With MACE-MPA-0 (machine-learned potential), we obtain for HfGeSn2O8 (Immm) a volume of 12 Å³ per atom.

Calculations on a neutral O interstitial in Mg14HfSn (Amm2) (32-atom cell, from the pure elements) with MACE-MPA-0 (machine-learned potential) yield a formation energy of -4.9 eV.

With SevenNet-0 (machine-learned potential), we obtain for PdNiAgIn2(11-20) (P3m1) (slab thickness = 8.7 Å) a surface energy of 0.8 J/m².

With GGA-PBEsol, we obtain for ZnCuSi2O6 (Cm) a density of states within about 0.4 eV of the Fermi level of 0.243 states/eV per atom, a spin polarisation near the Fermi level of -71.40 % and a largest spin moment on one atom of 0.464 μB.

Calculations on the (100) surface of NbGa3 (I4/mmm) (5.7 Å film) with GGA-PBE yield a mean distance to the nearest neighbour of 2.713 Å, a distance between the film's outermost nuclei of 3.951 Å and a shortest distance between two atoms of 2.619 Å.

Calculations on a neutral Sn-on-Co antisite in quaternary Heusler MnCoNiSn (F-43m) (32-atom cell, from the pure elements) with PET-OMat-S (machine-learned potential) yield a formation energy of 2.6 eV.

With GGA-PBE, we obtain for neutral interstitial Se in MgCd5S3Se3 (Pm) (24-atom cell, μ_i = μ_i(pure element)) (remark: doubtful: it includes the strain energy of another functional's geometry) a formation energy of 2.1 eV.

Calculations on langasite-type Ba3Zn3P2TeO14 with MACE-MPA-0 (machine-learned potential) yield a volume of 15 Å³ per atom. Experimentally, it has a volume of 14.28 Å³/atom (293 K, diffraction).